First-principles data

Calculations on Pb₄HgSSe₄ (I4/m) with DFT (r2SCAN) yield a mass per unit volume of 8.204 g/cm3, a nearest-neighbor distance averaged over all atoms of 2.879 Å, a unit-cell edge length a of 9.512 Å, a c-axis lattice parameter of 6.162 Å and a mean distance d_avg of the 6 nearest atoms from the Hg site of 2.930 Å.
With rVV10, we obtain for InHgTeI (P3m1) (-0.8% (0001) biaxial strain) a me* of 0.12 m0.
With DFT-PBEsol, we obtain for Ga₂Sb₄P₅As (P3m1) (keeping the Ga₂Al₄P₅As lattice) a nearest-neighbor distance averaged over all atoms of 2.522 Å and a mean distance d_avg of the 4 nearest atoms from the Sb site of 2.624 Å.
Calculations on CuTi2Sb3 (P-4m2) (on the lattice of CuTa2Sb3) with DFT-PBEsol yield a density of electronic states g(E) within roughly 0.2 eV on either side of the Fermi level of 0.794 states/eV per atom, a modulus of rigidity (Hill average) of 58.37 GPa, a Young's modulus (Voigt–Reuss–Hill average) of 147.4 GPa, an elastic stiffness constant C11 of 167.7 GPa, an elastic stiffness constant C12 of 91.91 GPa and an elastic stiffness constant C13 of 60.81 GPa.
With DFT (r2SCAN), we obtain for tetragonal trinickel phosphide (under uniaxial strain of -1.2% in the [001] direction) a theoretical energy gap of 0.00 eV. In experiments on unstrained Ni3P (I-4), the band gap is 0 eV (a metal, no gap).
Calculations on C6H8O4 (P-1) with DFT (LDA) yield a theoretical direct band gap of 3.030 eV.
With vdW-DF2, we obtain for IrSn4 (Ccce) (-2% uniaxial strain along [001]) a theoretical energy gap of 0.00 eV. Measurements on unstrained IrSn4 (I41/acd) find a band gap of 0 eV (a metal, no gap).
Calculations on BaSrPb2Zn2N4 (Amm2) with DFT (LDA) yield a theoretical direct band gap of 0.445 eV.
Calculations on Zr2VRh3 (Immm) with PET-OMat-S (machine-learned potential) yield a V/N of 17.0 A^3/atom.
Calculations on Ni2CuAl6 (Immm) with DFT-PBEsol yield a lowest Γ-point phonon frequency excluding acoustic modes (imaginary reported as negative) of 139.8 cm⁻¹.
With hybrid DFT (HSE06), we obtain for Sn₃Pb₄S₂Te₅ (Cm) a theoretical direct band gap of 0.428 eV.
Calculations on HfTa4Mo (Amm2) with MACE-MPA-0 (machine-learned potential) yield a compression modulus of 182 GPa.
Calculations on MoReSnS₆ (P3m1) with DFT (LDA) (remark: doubtful: it includes the strain energy of another functional's geometry) yield an E_form of -0.47 eV per atom.
Calculations on A15 IrV₃ (Pm-3n) (-2.4% (110) biaxial strain) with DFT-PBEsol (remark: doubtful) yield a density of electronic states g(E) within roughly 0.2 eV on either side of the Fermi level of 0.725 states/eV per atom.
With HISS, we obtain for cesium manganese tribromide (P6₃/mmc) ((0001) in-plane biaxial strain of +2%, no out-of-plane cell relaxation) (remark: not the ground state) a net spin moment of 1.00 μ_B/atom.
With DFT-PBEsol, we obtain for AuCsBr₂ (P4/nmm) a me* of 0.19 m0.
Calculations on Rh₂RuTi₃ (P4/mmm) with PET-OMat-S (machine-learned potential) yield an E_form of -0.73 eV per atom.
Calculations on C₂H₃AuClN (P2₁/m) (under an applied pressure of 2 GPa) with r²SCAN+D3(BJ) (remark: without LO-TO splitting) yield a top zone-centre optical mode of 3129 cm⁻¹.
Calculations on CaLi4P2 (R-3m) with DFT-PBEsol yield a harmonic mean of the directional hole effective masses of 0.405 m0.
With rSCAN, we obtain for HgMn₄O₅ (I4/m) (ferromagnetic) a net spin moment of 1.93 μ_B/atom.
Calculations on Sr₄As₂ClBr (Imma) with DFT-PBEsol yield a harmonic mean of the directional hole effective masses of 0.282 m0 and a relative energy vs. the P2/m ordering with 46% heteroatomic pairs of 37.77 meV per atom.
Calculations on Cu₂V (Cmcm) with MACE-MPA-0 (machine-learned potential) yield a compression modulus of 140 GPa.
With vdW-DF3-opt2, we obtain for dibarium nitride (R-3m) a lowest Γ-point phonon frequency excluding acoustic modes (imaginary reported as negative) of 62.20 cm⁻¹.
With DFT (r2SCAN), we obtain for Bi₂MgK₂Rb₂ (R-3m) a mass per unit volume of 3.265 g/cm3, a nearest-neighbor distance averaged over all atoms of 3.267 Å, a unit-cell edge length a of 6.383 Å, a c-axis lattice parameter of 29.90 Å and a mean distance d_avg of the 2 nearest atoms from the Mg site of 2.711 Å.
Calculations on Gd3S2F4 (I4/mmm) (+1.5% uniaxial strain along [001]) with DFT (r2SCAN) yield a net spin moment of 2.29 μ_B/atom.
Calculations on SnPt₂Sc (Cmcm) (keeping the ScPt₂Ge lattice) with mBEEF yield a density of electronic states g(E) within roughly 0.2 eV on either side of the Fermi level of 0.240 states/eV per atom.
Calculations on Al₂PtCo₂Ti (Amm2) with DFT (LDA) yield a theoretical energy gap of 0.00 eV.
With DFT (r2SCAN), we obtain for Ta5CN4 (R-3m) (at 3 GPa) a unit-cell edge length a of 3.119 Å, a c-axis lattice parameter of 37.99 Å, a mass per unit volume of 15.14 g/cm3, a nearest-neighbor distance averaged over all atoms of 2.181 Å, a shortest bond length from Ta to its first coordination sphere of 2.159 Å and a maximum distance from Ta to its first-shell neighbors of 2.275 Å.
Calculations on PtPdGe2 (Pmn21) (+1.5% biaxial strain in the (001) plane, other dimensions held) with HLE17 yield a theoretical energy gap of 0.00 eV.
Calculations on Sb₂AsTe (R-3m) with DFT (LDA) yield a density of electronic states g(E) within roughly 0.4 eV on either side of the Fermi level of 0.543 states/eV per atom.
With PET-MAD-S 1.6 (machine-learned potential), we obtain for Al₂PAs (P4/mmm) a compression modulus of 95 GPa.
Calculations on In2SSe2 (R3m) with evGW@r²SCAN yield a theoretical energy gap of 0.87 eV.